Calculated properties

| compound | symmetry | method | remark | calculated band gap [eV] | expt. |
|---|---|---|---|---|---|
| BaEr$_{2}$S$_{4}$ | Pnma | HSE | 4f levels left out | 2.63 | - |
| Ba$_{2}$MgF$_{6}$ | I4/mmm | GW (G₀W₀@r2SCAN) | - | 11.03 | - |
| orthorhombic RbK2AlSb2 (rubidium potassium aluminum antimonide) | Ibam, no. 72 | HSE | - | 1.32 | - |
| Sc$_{6}$RuSn$_{2}$ | P$\bar{6}$2m | r²SCAN | - | 0.00 | - |
| YIn$_{3}$Br$_{6}$ | P2$_{1}$/c | HSE | - | 3.39 | - |
| Zr2B3 | Cmcm | r²SCAN | - | 0.00 | - |
| La$_{2}$RuOsP$_{2}$O$_{2}$ | P$\bar{4}$m2 | HSE | - | 0.00 | - |
| AgCd2GaSe4 | Pm | HSE | - | 0.00 | AgCd2GaSe4 (Pmn21): band gap = 1.7 eV (293 K, optical absorption edge) |